Y<sub>2</sub>ZrC<sub>3</sub> [P-3m1] | HSE06 hybrid DFT | computed band gap: 0.00 eV
MgZn<sub>7</sub>O<sub>8</sub> [Cm], (100) in-plane biaxial strain of -1.6% | HSE06@PBE | computed band gap: 2.85 eV
Bi3S4 [R-3m], -1.6% biaxial strain in the (0001) plane | HISS | computed band gap: 0.00 eV
PbSiGe<sub>2</sub> [Pmm2] | sX-LDA | computed band gap: 0.00 eV
Cu3AgSn5 [I-4m2] | r2SCAN meta-GGA | computed band gap: 0.00 eV
TiCo<sub>4</sub>Al<sub>3</sub> [P4/mmm], (110) in-plane biaxial strain of -2.4% | GGA-PBEsol | computed band gap: 0.00 eV
ZnHg<sub>4</sub>S<sub>2</sub>Se<sub>3</sub> [I-4m2] | r2SCAN meta-GGA | computed band gap: 0.00 eV
Ge<sub>7</sub>Si [P-4m2], (001) in-plane biaxial strain of -1.6% | B3LYP (remark: doubtful: the k-mesh, or the interpolation on it, may be too coarse) | computed band gap: 1.35 eV
V<sub>3</sub>Cr<sub>4</sub> [R-3], P = 5 GPa | BEEF-vdW | computed band gap: 0.00 eV
CaAl<sub>2</sub>S<sub>4</sub> [I422], uniaxial strain ∥ [100]: +1.6%, transverse dimensions constant | HSE06 hybrid DFT | computed band gap: 4.61 eV; vs experiment: CaAl2S4 (Fddd): optical gap = 4.83 eV (at 13 K, by optical absorption, on a single crystal)
C<sub>4</sub>H<sub>10</sub>Se [P2<sub>1</sub>] | HSE06+D3(BJ) | computed band gap: 4.75 eV
Cr<sub>3</sub>W<sub>3</sub>Ge<sub>2</sub> [R32] | HSE06 hybrid DFT | computed band gap: 0.00 eV
PtSeO<sub>4</sub> [Cmcm] | PBEsol+U (remark: doubtful: the gap is so narrow that the bands may be crossed or inverted) | computed band gap: 0.12 eV
Nb2Co3Sn2 [R3m] | GGA-PBEsol | computed band gap: 0.00 eV
Nb5MnPt4 [P4/mmm] | HSE06 hybrid DFT | computed band gap: 0.00 eV
Cu<sub>2</sub>Se<sub>3</sub> [R-3m] | HSEsol | computed band gap: 0.00 eV